| formula | symmetry | case | functional | remark | result | lab value |
|---|---|---|---|---|---|---|
| Ti₂Au₃ | #129 | - | vdW-DF2 | - | density of states within about 0.2 eV of the Fermi energy 0.645 states/eV per atom; spin polarization near EF 18.46 %; largest local spin magnetic moment μ_spin 0.652 Bohr magnetons | - |
| Nb₄CuSn | #97 | - | DFT-r2SCAN | - | density 8.570 g cm⁻³; mean nearest-neighbour (NN) spacing 2.685 Å; length of lattice vector a 6.410 Å; unit-cell edge length c 5.224 Å; average distance from the Sn site to its 10 nearest neighbors 2.737 Å | - |
| CaMnF₆ | #148 | biaxial ε∥ = +0.5%, (0001) plane | HISS | without LO-TO splitting | highest Γ-point phonon frequency 677 cm⁻¹ | - |
| Li₂TeBr₄I₂ | #87 | - | DFT-r2SCAN | - | volume 36.6 A^3/atom | - |
| ordered Hg₀.₈Zn₀.₂S | #160 | - | HISS | - | theoretical E_gap 1.09 eV | - |
| ScPt2 | I4/mmm | - | DFT-PBEsol | doubtful: the cell is unstable against strain in DFT | elastic tensor component C11 131.2 GPa; elastic tensor component C12 226.3 GPa; elastic tensor component C13 158.4 GPa; elastic tensor component C33 238.4 GPa; elastic tensor component C44 61.34 GPa | - |
| MnSiO₃ | #148 | biaxial ε∥ = +1.6%, (0001) plane | DFT-r2SCAN | - | volume 9.6 A^3/atom | unstrained MnSiO3 (P-1): volume 11.60 Å³/atom (diffraction) |
| Mg₅SSeTe₃ | #160 | uniaxial strain ε = -0.8% along [0001] | DFT-HSE06 | - | theoretical E_gap 2.56 eV | - |
| hexagonal Mn3Ge | P63/mmc | -1.5% uniaxial strain along [0001] | DFT-r2SCAN | - | total magnetic moment per atom 2.58 μB/atom | unstrained Mn3Ge (D0_22, I4/mmm): saturation moment per atom 0.23 μB (298 K, composition Mn3.4Ge) |
| ZrPtPd₂ | #123 | - | DFT-PBEsol | - | elastic tensor component C13 159.6 GPa; elastic tensor component C33 311.3 GPa; elastic tensor component C44 114.4 GPa; direction-averaged ωp 2.564 eV; ωp (basal plane) 2.603 eV; Drude ħω_p (c-axis component) 2.485 eV | - |
| GaTe | #8 | - | rVV10 | - | Γ-point frequency of the computational cell's topmost phonon branch 263.6 cm⁻¹ | - |
| BaSr₂S₃ | #164 | - | DFT-HSE06 | - | theoretical Eg^dir 3.662 eV | - |
| NaY₂AgSe₄ | #10 | - | WC | doubtful | electron band mass 0.57 m0 | - |
| CdMg₄STe₄ | #44 | - | DFT (LDA) | doubtful: it includes the strain energy of another functional's geometry | E_f -0.80 eV/atom | - |
| InGaAl2O6 | R-3 | +0.5% uniaxial strain along [0001] | DFT-r2SCAN | - | volume 10.5 A^3/atom | - |
| Ga₄In₂N₄SbP | #8 | - | DFT-r2SCAN | - | density of states within about 0.4 eV of the Fermi energy 0.190 states/eV per atom; Γ-point frequency of the computational cell's topmost phonon branch 668.6 cm⁻¹ | - |
| Mn₂Ni₃Ag | #123 | - | PET-OMat-S (machine-learned potential) | - | volume 12.8 A^3/atom | - |
| CaCu₄P₂ | #166 | +1% biaxial strain in (0001), no Poisson relaxation | DFT-PBEsol | without LO-TO splitting | highest Γ-point phonon frequency 291 cm⁻¹ | - |
| AgCd | #123 | - | DFT-PBEsol | - | electrical resistivity at 300 K 3.7 μΩ·cm | AgCd (Pm-3m): resistivity 6.6 μΩ cm (298 K) |
| Pd₃Ni₃Ge₂Si | #189 | - | MACE-MPA-0 (machine-learned potential) | - | volume 13.4 A^3/atom | - |
| Hf₂ZrTiS₄Se₄ | #1 | - | rVV10 | - | E_f -1.43 eV/atom | - |
| Zn₂ZrO₄ | #74 | - | DFT-PBEsol | - | aggregate shear-wave velocity VS 3.109 km s⁻¹; Debye temperature (elastic) 457.1 K | - |
| Ca₃STe₂ | #139 | - | DFT-HSE06 | - | theoretical E_gap 2.30 eV | - |
| K4GaBr5 | I4 | +1% biaxial strain in the (001) plane | PET-MAD-S 1.6 (machine-learned potential) | - | strain energy per atom 0.816 meV atom⁻¹; ⟨σ∥⟩ (tension positive) 0.355 GPa | - |